DFT results

formula, space group, system, experiment, method, theoretical smallest direct gap [eV]
BaCaZr2O6, P4/mmm, -, -, r²SCAN, 4.120
ordered MoTe1.5S0.5, -, "nanosheet, strained +4.8% along both in-plane axes", -, GGA-PBEsol, 0.856
cubic TiSiO4, "F-43m, cubic", I-4 symmetry prior to optimization, -, AM05, 4.375
trigonal lutetium yttrium scandium oxide (Lu2YSc3O9), "P3m1, trigonal", -, -, AM05, 3.779
monoclinic Al3B4N7, "Cm, monoclinic", at 6 gigapascals, -, r2SCAN+rVV10, 3.507
tetragonal ordered AlP0.25Sb0.25As0.5, "I-4, tetragonal", biaxially strained by +0.8% in the (001) plane, -, PBE0, 2.412
WMoS2Se2, Pm, -4.5% biaxial strain in the (001) plane, "WMoS2Se2 (alloy, P63/mmc): optical gap 1.74 eV (nanostructure, UV-Vis absorbance)", DFT-LDA, 1.093
Sr2SiCO6, R32, "+3% biaxial strain in the (0001) plane, other dimensions held", -, GLLB-SC, 6.813
ZrSiO4, I41/amd, +0.75% uniaxial strain along [001], -, GGA-PBEsol, 4.975
trigonal ordered In0.75Ga0.25Te, "P3m1, trigonal", biaxially strained by -1% in the (0001) plane, -, HSE06@PBE, 0.947
brookite (TiO2), -, "+5.4% shear, axes [010] and [001]", "unstrained TiO2 (brookite, Pbca): band gap 3.2 eV (direct)", DFT-LDA, 2.361
alpha-cristobalite SiO2, P41212, -, "SiO2 (P42/mnm): optical gap 8.75 eV (single crystal, 290 K, optical absorption threshold)", r²SCAN, 6.330
Ba2BiTaO6, R-3, +2% uniaxial strain along [0001], "Ba2BiTaO6 (R-3): band gap 3.2 eV (film, 40 nm, optical absorption)", PBE0@PBE, 4.471
cubic tin lanthanum niobium oxide (Sn2LaNbO6), "Fm-3m, cubic", -, -, optB88-vdW, 1.255
monoclinic LuScSi2O7, "C2, monoclinic", "+5.4% shear, axes [010] and [001]", -, AM05, 4.919
Bi2S3, -, "sheet, on the lattice of Bi2Se3", -, HSE06@PBE, 1.913